Computed values

With MACE-MPA-0 (machine-learned potential), we obtain for SrGa2Te4 in No. 66 a volume of 34.3 Å³ per atom. In the lab, it shows a volume of 32.54 Å³/atom (diffraction). With optPBE-vdW, we obtain for Ca3Cu2O5 in Immm a density of states within about 0.2 eV of the Fermi level of 0.233 states/eV per atom. With EAM (force field), we obtain for Fe4CoPt3 in No. 139 a volume of 12.3 Å³ per atom. With r²SCAN+rVV10, we obtain for Sc2LiGa2 in P4/mbm a formation energy of -0.51 eV per atom. With r²SCAN, we obtain for a BaMoF6(11-20) slab in No. 148 (15.9 Å thick film) a largest spin moment on one atom of 1.359 μB. Calculations on a BaAgInP2(110) slab in No. 12 (8.1 Å thick film) with GGA-PBEsol yield an ionization energy of 3.41 eV. With r²SCAN, we obtain for a Sn-for-P substitution (next to 4 In) in In3Ga4P4As3 in No. 160 (1 of 12 replaced) a substitution energy of 2.09 eV. Calculations on a (10-10)-oriented slab of Ti3Ni3GeSi2 (approximately 10 Å thick, indexed in the unit cell of the ordered structure) with HSE06 yield a density of states within about 0.2 eV of the Fermi level of 0.351 states/eV per atom. With GGA-PBEsol, we obtain for Sc4RhAu2Ag in R-3m a lowest optical phonon at the zone centre (negative if imaginary) of 48.26 cm⁻¹. With r²SCAN, we obtain for a Mn-for-Cu substitution in RhNiCuZn in No. 216 (1 of 8 replaced) a lattice constant a of 5.818 Å, a mean distance from the doped site to its 8 nearest neighbours of 2.533 Å and a change in volume per atom of 0.760 %. Calculations on LaPdGe2Si in No. 107 with r²SCAN+D3(BJ)-ATM yield a volume of 19.3 Å³ per atom. Calculations on In2AsSb in No. 122 with GAM yield a formation energy of -0.08 eV per atom. Calculations on a neutral Ga vacancy (next to 1 N) in Ga5N2PAs2 in Cm (30-atom cell) with HSE06 yield a calculated gap between filled and empty levels of 0.000 eV. Calculations on a free-standing 2D crystal of CrMnSe4 in No. 10 (1 monolayer) with r²SCAN+rVV10 yield a cleavage energy of 0.42 J/m². Calculations on IrRh4Al5 in No. 123 with GGA-PBEsol yield a formation energy of -1.06 eV per atom. Calculations on CoPdPt3Ni4 in No. 42 with HSE06 (remark: doubtful: it includes the strain energy of another functional's geometry) yield an energy of mixing from CoPt4Ni4 and CoPd4Ni4 in the I4/mmm structure of -4.991 meV/atom. With r²SCAN, we obtain for neutral F at an interstitial site in Cd4SSe2Te in No. 160 (calculated in a cell of 48 atoms) a largest shift of a host atom of 0.737 Å. With r²SCAN+SOC, we obtain for neutral antisite Cu on the Si sublattice (3-fold site) in Ca2LaCu4Si4 in No. 71 (calculated in a cell of 33 atoms) a density of states within about 0.4 eV of the Fermi level of 0.412 states/eV per atom. Calculations on a SnZn2Sb2(100) slab in No. 108 (4.2 Å thick film) with BLYP (remark: doubtful) yield a work function of 3.91 eV. With HISS, we obtain for a Pb-for-Ge substitution (6-fold site) in BaGe7P12 in No. 148 (doped with 7.14% lead) a calculated widest gap near the Fermi level of 1.572 eV and a calculated gap between filled and empty levels of 1.572 eV. Experiment gives undoped BaGe7P12 (R-3) a band gap of 1.6 eV (powder, diffuse reflectance). Calculations on anorpiment (As2S3) with HSE06+D3(BJ) yield a calculated widest gap near the Fermi level of 2.645 eV and a calculated gap between filled and empty levels of 2.645 eV. Experimentally, As2S3 (amorphous) has an optical gap of 2.22 eV. With GGA-PBEsol, we obtain for LaZnGe in No. 119 a bulk modulus of 78 GPa. With r²SCAN, we obtain for BiMn7O12 in Cm a lattice constant a of 10.53 Å, a lattice constant b of 7.449 Å and a lattice constant c of 7.449 Å. In the lab, it shows a = 7.545, c = 7.536 Å (monoclinic quadruple perovskite, 300 K, Im setting, neutron powder diffraction, on the paper's own axes). Calculations on a Si-for-Al substitution in BaMg5Al2 in No. 71 (1 of 16 replaced) with GGA-PBEsol yield a density of states within about 0.4 eV of the Fermi level of 0.429 states/eV per atom. Calculations on a MgAg5Ga6(010) slab in No. 12 (4.4 Å thick film) with HSE06 (remark: doubtful: it includes the strain energy of another functional's geometry) yield a surface energy of 0.82 J/m². Calculations on TiCrAl6 in P4/mmm with GGA-PBEsol yield a volume of 14.9 Å³ per atom. With r²SCAN, we obtain for a Mg2GaAl2(001) slab in No. 10 (13.8 Å thick film) a work function of 4.22 eV. Calculations on AgPtAu2Al4 in No. 4 with r²SCAN yield a formation energy of -0.48 eV per atom. Calculations on the (001) surface of Y3Cu2Zn4 in C2/m (22.7 Å film) with r²SCAN yield a work function of 3.14 eV. Calculations on a (100) film of SrPdAl3 (about 13 Å thick, with Mg for the outermost Al) with HISS yield a work function of 3.51 eV. Calculations on a neutral vacancy on the Si sublattice in Y3PdZn3Si2 in No. 157 (27 atoms per supercell, pure elements as reference) with r²SCAN yield a formation energy of 2.25 eV. Calculations on a neutral vacancy on the K sublattice in K2MgCoH6 in No. 147 (calculated in a cell of 30 atoms) with r²SCAN yield a mean outward shift of the defect site's first shell of neighbours of 0.132 Å and a largest shift of a host atom of 0.232 Å.